Calculated properties

zinc-blende AlAs in F-43m, -2.4% uniaxial strain along [001] by SCAN -> mean electron mass 0.33 electron masses [experiment: unstrained AlAs (F-43m): electron mass 0.71 m_e (low temperature)]
hexagonal Ni6BSi2 in P-62m, no. 189, +0.5% biaxial strain in the (0001) plane by PBE -> lattice constant a 6.165 Å, lattice constant c 2.831 Å, density 7.468 g/cm³, mean distance to the nearest neighbour 2.238 Å, shortest distance from Ni to its first shell of neighbours 2.069 Å, longest distance from Ni to its first shell of neighbours 2.831 Å [experiment: unstrained Ni6BSi2 (Fe2P type (C22), P-62m): a = 6.105, c = 2.875 Å]
rhombohedral LiSbO2 in R-3m, no. 166 by SevenNet-l3i5+D3(BJ) (machine-learned potential) -> shear modulus (Hill average) 33.73 GPa, Young's modulus (Hill average) 88.80 GPa, elastic constant C11 146.4 GPa, elastic constant C12 80.02 GPa, elastic constant C13 42.19 GPa, elastic constant C33 118.9 GPa
orthorhombic Ni2FeRe in Pmmm, no. 47 by PBEsol (remark: not the ground state) -> energy of formation 0.05 eV per atom
aluminum monosulfide (AlS), sheet by r2SCAN -> lowest optical phonon at the zone centre (negative if imaginary) 89.57 cm⁻¹
rhombohedral NbCrN2 in R-3m, no. 166, at 10 GPa by PBE -> net moment 0.44 μB per atom
triclinic BiLi2AsF12 in P-1, no. 2 by r2SCAN (remark: doubtful) -> hole mass (harmonic mean over directions) 8.544 m_e
orthorhombic Ni2CoFeB2 in Fmm2, no. 42, +2.25% shear strain between [100] and [010] by PBE -> net moment 0.53 μB per atom
orthorhombic Ni3CoFe2B6 in Amm2, no. 38 by PBEsol -> energy of formation -0.39 eV per atom
hexagonal ReWS2Se2 in P-6m2, no. 187, at 4 GPa by SCAN -> calculated band gap 0.00 eV
tetragonal WSiAs in P4/nmm, no. 129, on the lattice of NbSiAs by PBEsol (remark: without LO-TO splitting) -> top optical phonon 443 cm⁻¹
trigonal Ni2IrFe in P-3m1, no. 164 by PBE -> density of states within about 0.2 eV of the Fermi level 1.312 states/eV per atom, mean Fermi velocity 2.490 10⁵ m/s, spin polarisation near the Fermi level -35.83 %, largest spin moment on one atom 2.737 μB, Drude plasma energy (mean over directions) 5.442 eV, Drude plasma energy (in the basal plane) 6.202 eV
trigonal HfSiC2 in P3m1, no. 156, -1.5% biaxial strain in the (11-20) plane by optB88-vdW -> mean electron mass 0.54 electron masses
monoclinic In7Cu2Ag2Au in P2, no. 3 by r2SCAN -> lattice constant a 5.366 Å, lattice constant b 9.607 Å, lattice constant c 5.445 Å, density 9.050 g/cm³, mean distance to the nearest neighbour 2.800 Å, β of the conventional cell 118.6 °
rhombohedral In2Cs2Br3F3 in R3m, no. 160, +1.2% biaxial strain in the (0001) plane by PET-OMat-S (machine-learned potential) -> energy relative to the unstrained cell 0.740 meV/atom, mean in-plane stress, positive in tension 0.317 GPa
SnSeTe in P3m1, on the lattice of PtSeTe by r2SCAN+rVV10 -> bulk modulus 133 GPa
Zr3Ti3WN7 in Cm by PBE -> mean distance from the W site to its 6 nearest neighbours 2.216 Å
monoclinic ordered Mg0.5Cd0.25Zn0.25O in Pm, no. 6, +1.6% biaxial strain in the (001) plane by PBEsol (remark: without LO-TO splitting) -> top optical phonon 565 cm⁻¹
orthorhombic PdCoFe2 in Cmmm, no. 65, -1% biaxial strain in the (010) plane by PBEsol -> longest distance from Fe to its first shell of neighbours 2.736 Å, strain normal to the (010) plane 1.664 %
ReSSe, sheet by PBEsol -> work function 4.36 eV
HfZr2TiO8 in C222, +3% biaxial strain in the (001) plane by r2SCAN -> volume 13.8 Å³ per atom
orthorhombic ZnBeSeTe in Pmm2, no. 25 by PBE+D3(BJ) -> calculated band gap 1.45 eV
K2S in Fm-3m by RPBE -> calculated band gap 2.57 eV
Cd2Hg2S2TeSe in Pm, +0.8% uniaxial strain along [001] by MACE-MPA-0+D3(BJ) (machine-learned potential) -> volume 28.9 Å³ per atom
Mn3RhN in Pm-3m by PW91 (remark: doubtful) -> density of states within about 0.2 eV of the Fermi level 1.290 states/eV per atom
hexagonal ordered Hf0.5Zr0.5N in P-6m2, no. 187, -2.4% biaxial strain in the (0001) plane by rSCAN -> density of states within about 0.2 eV of the Fermi level 0.270 states/eV per atom
cubic perovskite HgCsF3, +1.2% biaxial strain in the (001) plane by RPBE -> volume 22.0 Å³ per atom [experiment: unstrained HgCsF3 (Pm-3m): volume 19.09 Å³/atom (diffraction)]
orthorhombic HfFe2Si2 in Pbcm, no. 57, -4.5% biaxial strain in the (100) plane by PBE -> density of states within about 0.4 eV of the Fermi level 0.617 states/eV per atom, spin polarisation near the Fermi level -4.74 %, largest spin moment on one atom 1.064 μB, mean in-plane stress, positive in tension -21.93 GPa
orthorhombic germanium dioxide (GeO2) in Pccn, no. 56 by HSE06@PBE -> calculated band gap 5.20 eV [experiment: GeO2 (rutile, P42/mnm): band gap 4.6 eV]
trigonal ZnBeO2 in P3m1, no. 156, +0.75% biaxial strain in the (0001) plane by PBE (remark: without LO-TO splitting) -> top optical phonon 819 cm⁻¹
monoclinic ordered Sn0.25Si0.25Ge0.5O2 in P2/m, no. 10, +2.25% shear strain between [001] and [010] by PBEsol+D3(BJ) -> calculated smallest direct gap 1.383 eV
fcc ruthenium by PBE -> elastic constant C44 241.3 GPa, Poisson's ratio (Hill average) 0.253, longitudinal speed of sound in a polycrystal 6.747 km/s, transverse speed of sound in a polycrystal 3.880 km/s, elastic Debye temperature 534.7 K [experiment: Ru (P63/mmc): longitudinal speed of sound 6.78 km/s (single crystal, 295 K); Ru (hcp, P63/mmc): Poisson's ratio 0.25 (298 K, annealed), transverse speed of sound 3740 m/s; Ru (hexagonal, P63/mmc): Debye temperature 600 K (approximate)]